We ran first-order quasi-harmonic phonons in HSE06 (with r2SCAN's k-mesh correction) on Al4SbAs3 (P-43m) and found that its volume at 300 K with vibrations by HSE06 is 24.59 Å³ per atom and its share of the positive part of the expansion at 300 K that modes with a negative Grüneisen parameter cancel, by HSE06 is 23 %. In experiments on Ga2O3 (C2/m), the volume is 10.44 Å³/atom (273 K, diffraction). We ran first-order quasi-harmonic phonons in HSE06 (with r2SCAN's k-mesh correction) on corundum-type gallium sesquioxide and found that its volume at 300 K with vibrations by HSE06 is 9.74 Å³ per atom and its share of the positive part of the expansion at 300 K that modes with a negative Grüneisen parameter cancel, by HSE06 is 0.00 %.